Computed values

formula	symmetry	case	method	result	experiment
NiPbF6	R-3	-	DFT (r2SCAN)	length of lattice vector a 5.081 Å; crystallographic density Dx 5.950 g/cm³; nearest-neighbor distance averaged over all atoms 1.992 Å	a = 5.21, c = 14 Å
Sb2Se2Te	R3m	-	rVV10	E_f -0.2 eV per atom	-
Mg2CoSn	P63/mmc	-	PET-OMat-S (machine-learned potential)	volume 18 Å³ per atom	-
In2GaPBi2	I-4m2	strained +1.2% in shear between [001] and [110]	DFT (r2SCAN)	nearest-neighbor distance averaged over all atoms 2.678 Å; minimum first-shell distance around In 2.626 Å; longest In bond length in the first coordination shell 2.879 Å	-